crystal & symmetry & case & method & result & experiment \\
\hline
Lu2AlAs3 & P-6m2 & - & PET-MAD-S 1.6 (machine-learned potential) & elastic constant C11 149.4 GPa; elastic constant C12 43.69 GPa; elastic constant C13 39.19 GPa; elastic constant C33 200.2 GPa; elastic constant C44 -122.5 GPa & - \\
Pb2HfTiO6 & P4/mmm & - & SevenNet-l3i5 (machine-learned potential) & formation energy -2.41 eV per atom & - \\
Sc2YN3 & P-3m1 & -0.5% equibiaxial strain in (0001) & PET-OMat-S (machine-learned potential) & energy relative to the unstrained cell 0.831 meV/atom; mean in-plane stress, positive in tension -2.113 GPa & - \\
CaBi2O6 & P4_2/mnm & - & MACE-MPA-0 (machine-learned potential) & formation energy -1.49 eV per atom & - \\
ordered SnS1.75Se0.25 & Cm & uniaxially strained by +2% along [001], zero transverse strain & LDA & hole mass (harmonic mean over directions) 0.368 m_e; energy relative to the unstrained cell 3.602 meV/atom; uniaxial stress, positive in tension 2.585 GPa & - \\
Be15Ta6Ni8 & Fm-3m & - & GGA-PBE & lattice constant a 10.68 Å & a = 10.68 Å (G phase, Mg6Cu16Si7 type) \\
TaInS2 & P-6m2 & - & SevenNet-0 (machine-learned potential) & volume 21.6 Å³ per atom & - \\
TaVSe5 & Pm & - & GGA-PBE & volume 26.9 Å³ per atom & - \\
cubic perovskite cesium tin tribromide & - & uniaxially strained by +2% along [110], zero transverse strain & PBE+D3(BJ) & electron effective mass 0.13 electron masses & - \\
4H-SiC & P63mc & started as P63mc (form 1) & rev-vdW-DF2 & density 3.187 g/cm³; mean distance to the nearest neighbour 1.891 Å; lattice constant a 3.089 Å; lattice constant c 10.12 Å; shortest distance from Si to another atom 1.890 Å & density 3.2 g/cm³ (4-layer polytype, ceramic, sintered, mixed 4H/6H, powder with 1.69 wt% O), a = 3.081, c = 10.085 Å (4H) \\
A-type lutetium(III) oxide & - & - & MACE-MPA-0 (machine-learned potential) & volume 12.7 Å³ per atom & Lu2O3 (I213): volume 14.02 Å³/atom (diffraction) \\
Er3Ni6Ga2 & Im-3m & - & GGA-PBE & volume 15.7 Å³ per atom & - \\